CdHgSTe (Pmm2)
functional: DFT-PBEsol
remark: doubtful
shear modulus (VRH average): 13.27 GPa
isotropic Young's modulus in the Voigt–Reuss–Hill (VRH) scheme: 36.55 GPa
Poisson's ratio (Hill): 0.377

rhombohedral ordered ZnSn0.5Si0.5O3 (R3, no. 146)
functional: RPBE
harmonic average of the effective mass of holes over crystal directions: 2.224 mₑ

monoclinic GeSiN2O (001) (P21, no. 4), 14.4 Å thin film
functional: WC
conduction band minimum below the vacuum level: 3.63 eV

L12 Pd3Pt
functional: PET-OMat-S (machine-learned potential)
enthalpy of mixing ΔH_mix with respect to pure Fm-3m platinum and Fm-3m palladium: -35.18 meV per atom

tetragonal LiAgSnAs2 (P-4m2, no. 115)
functional: PET-OMat-S (machine-learned potential)
atomic volume: 23.8 Å^3/atom

orthorhombic In3PAs2 (Imm2, no. 44)
functional: DFT-PBE
calculated bandgap energy: 0.00 eV
experimental value: In3PAs2 (alloy, F-43m): band gap = 0.7 eV (0 K, transmission edge and photoluminescence)

TiSiC2 (P3m1), P substituting for C (site 6 of 6), 1 in 18
functional: DFT-PBEsol
substitution energy: 0.44 eV

RuB2 (Pmmn), neutral B interstitial, 24-atom cell
functional: DFT (LDA)
average DOS within approximately ±0.4 eV of the Fermi level: 0.282 states/eV per atom

orthorhombic WTeMoO9 (Amm2, no. 38)
functional: PET-OMAD-S (machine-learned potential)
remark: doubtful: the cell and its end members may not have kept one structure
W2MoO9–Te2MoO9 mixing energy (Cmmm endmembers as reference): -7.864 meV per atom

BaMnGe (P4/nmm), (100) surface, 7.9 Å film
functional: DFT (LDA)
remark: doubtful: this method may have relaxed the cell to another structure than the given one
E_surf: 0.78 J/m^2

Bi2Te3-type In2Te3 (11-20) (R-3m, no. 166), 8.6 Å thin film
functional: DFT-PBE
E_surf: 0.24 J/m^2

rock-salt NbC
functional: DFT-r2SCAN
remark: doubtful
average DOS within approximately ±0.4 eV of the Fermi level: 0.351 states/eV per atom

In3GaO6 (R3), Mo substituting for In (site 2 of 3), 1 in 12
functional: DFT-PBEsol
remark: doubtful: the moment doesn't fit the electron count, so bands are partly filled on this k-mesh
net spin magnetization integrated over the cell: 2.483 μ_B
highest spin moment of any atom: 1.947 μ_B

triclinic ordered Ge0.625Si0.375 (P1, no. 1), substitutional As on the Si site (As(Si)) (site 3 of 3), substituted fraction x = 1/12
functional: DFT-PBEsol
substitution energy: 0.52 eV

AgBiOTe (P4/nmm)
functional: SevenNet-l3i5 (machine-learned potential)
elastic constant C44: 14.63 GPa

Ta4C3Si (P63/mmc), As substituting for Si, 16.7% As
functional: DFT-r2SCAN
a-axis length: 3.192 Å
c: 22.51 Å
mean distance between the dopant and its 6 nearest neighbours: 2.644 Å
volume change per atom: 0.196 %

monoclinic In4AlN2Sb3 (Cm, no. 8), substitutional Ge on the Sb site (Ge(Sb)) (next to 4 In), substituted fraction x = 1/9
functional: DFT-PBE
average DOS within approximately ±0.4 eV of the Fermi level: 0.261 states/eV per atom

rock-salt GaN (001), 8.5 Å thin film
functional: DFT-PBE
E_surf: 0.83 J/m^2

β-BiF3 (001), 7.6 Å thin film
functional: WC
valence band maximum below the vacuum level: 7.33 eV

Ga3PAs2 (P3m1), Zn substituting for Ga (next to 3 As and 1 P), 1 in 12
functional: DFT-PBE
a-axis length: 3.992 Å
c: 9.842 Å
mean distance between the dopant and its 4 nearest neighbours: 2.430 Å
volume change per atom: -0.380 %

rhombohedral ordered Cs0.5Rb0.5F (11-20) (R-3m, no. 166), 8.4 Å thin film
functional: PBE+D3
valence band maximum below the vacuum level: 5.21 eV

monoclinic NbSnSeS3 (Pm, no. 6), two-dimensional (2D) nanosheet, 2 monolayers
functional: rVV10
WF: 5.63 eV

WTaN2 (P-6m2), neutral N interstitial, 36-atom cell, from the pure elements
functional: MACE-MPA-0 (machine-learned potential)
formation energy: 2.93 eV

Pt (Fm-3m), Ga substituting for Pt, 1 in 27
functional: DFT-PBE
substitution energy: -1.69 eV

trigonal PdNiAl3 (P3m1, no. 156)
functional: DFT-r2SCAN
average DOS within approximately ±0.4 eV of the Fermi level: 0.241 states/eV per atom

hexagonal TaSiC2 (P63mc, no. 186), neutral Si self-interstitial (Si(i)), 32-atom supercell
functional: DFT-PBEsol
maximum host-atom displacement: 0.235 Å

InTe, sheet
functional: DFT-PBEsol
conduction band minimum below the vacuum level: 4.11 eV

Si4C3Ge (P-43m), P substituting for Si, 1 in 32
functional: PET-MAD-S 1.6 (machine-learned potential)
substitution energy: 0.91 eV

orthorhombic TaGa2Ag (Fmmm, no. 69)
functional: DFT-PBE
remark: doubtful: the cell and its end members may not have kept one structure
TaGa3–TaAg3 mixing energy (I4/mmm endmembers as reference): 197.1 meV per atom

orthorhombic Al6AsP2Sb3 (Pmm2, no. 25)
functional: PET-OMat-S (machine-learned potential)
longitudinal acoustic velocity (polycrystalline average): 5.427 km s⁻¹
isotropic aggregate VS: 3.098 km s⁻¹
elastic Debye temperature θD: 347.6 K

Ge2SiC (P3m1)
functional: SCAN
average DOS within approximately ±0.2 eV of the Fermi level: 0.123 states/eV per atom

orthorhombic PtPb4 (Ccce, no. 68)
functional: SevenNet-0 (machine-learned potential)
atomic volume: 29.2 Å^3/atom
experimental value: PtPb4 (P4/nbm): volume = 26.55 Å³/atom (diffraction)